Formula  Symmetry  System  Functional  Remark  Result  measured
HgKH₃  Pm3̄m, cubic  -  vdW-DF3-opt2  -  volume 13.5 Å³/atom  -
Bi₅InSr₂  I4/mmm, tetragonal  -  GGA-PBEsol  -  calculated band gap 0.00 eV  -
manganese ditelluride  Cmce, orthorhombic  -  DFT-LDA  -  volume 23.1 Å³/atom  MnTe2 (Pa-3): volume 27.89 Å³/atom (diffraction)
Cd2HgSnTe4  P1  -  GGA-PBEsol  -  electron effective mass 0.16 m_e  -
tungstic oxide  P2₁/c, monoclinic  -  DFT-LDA  -  hole mass (harmonic mean over directions) 2.103 m_e  -
scandium orthophosphate  Cmcm, orthorhombic  -  evGW0@r2SCAN  -  calculated smallest direct gap 7.311 eV  -
MoCa₂O₅  C2, monoclinic  -  r2SCAN meta-GGA  -  volume 15.1 Å³/atom  -
WNbS₄  P2/m, monoclinic  -  rev-vdW-DF2  -  formation energy -0.93 eV/atom  -
triiron aluminide  Fm3̄m, cubic  -  HSE06 hybrid DFT  doubtful: the cells may be in different spin or electronic states, so their differences needn't come from the stated change  volume 12.7 Å³/atom  -
NbBiPb₂O₆  R3, rhombohedral  -  mBJ  -  electron effective mass 1.55 m_e  -
half-Heusler PbNiTi  -  -  GGA-PBEsol  -  calculated band gap 0.33 eV  -
Sn₂AuCuCa  Cm, monoclinic  -  SevenNet-0 (machine-learned potential)  -  energy relative to the P2/c order 5.406 meV/atom  -
CrVB₂  Amm2, orthorhombic  under biaxial strain of +2.25% in the (001) plane  GGA-PBEsol  -  density of states within about 0.2 eV of the Fermi level 0.590 states/eV per atom; mean Fermi velocity 3.375 10⁵ m/s; energy relative to the unstrained cell 17.10 meV/atom; mean in-plane stress, positive in tension 13.92 GPa  -
Cu3IrCd8  Pm-3m  -  BEEF-vdW  -  volume 22.3 Å³/atom  -
ZnSrSi₂O₆  R3̄, rhombohedral  -  GGA-PBEsol  -  static dielectric constant 9.7  -
PbFe  P6/mmm, hexagonal  parallel spin alignment  WC  -  magnetic moment 1.21 μB/atom  -
Rb₂GeBr₃Cl₂I  Cm, monoclinic  60% unlike-species pairs, Cm ordering  HSE06 hybrid DFT  -  calculated band gap 1.61 eV  -
CrMnAs2  Pmn21  -  HSEsol  doubtful: it relaxed to a cell whose proportions differ from the given one's by over 8%  calculated band gap 0.00 eV  -
CsYCdSe3  Cmcm  -  HSE06 hybrid DFT  -  calculated band gap 3.13 eV  optical gap 2.54 eV (for light along the 11.1 Å axis, at an unstated temperature, by optical absorption, on a single crystal)
AlFeOsTi  F4̄3m, cubic  under biaxial strain of +3.6% in the (001) plane  HSE06 hybrid DFT  -  density of states within about 0.2 eV of the Fermi level 0.287 states/eV per atom; spin polarisation near the Fermi level 43.66 %; largest spin moment on one atom 3.154 μB  -
C4H4I2HgN2  C2/c  -  rVV10  -  formation energy -0.10 eV/atom  -
AuNaRb₂H₆  I4/mmm, tetragonal  -  r2SCAN meta-GGA  -  elastic constant C33 20.09 GPa; elastic constant C44 9.16 GPa; Poisson's ratio (Hill average) 0.213; longitudinal speed of sound in a polycrystal 2.704 km/s; transverse speed of sound in a polycrystal 1.633 km/s; elastic Debye temperature 207.4 K  -
Ni₃CoHf₄Ge₄  I4̄2m, tetragonal  under biaxial strain of -1% in the (001) plane  r2SCAN meta-GGA  -  strain normal to the (001) plane 0.750 %  -
Zn₂Sb₂O₇  C2/m, monoclinic  under uniaxial strain of -1.2% in the [001] direction  WC  -  calculated band gap 1.70 eV  -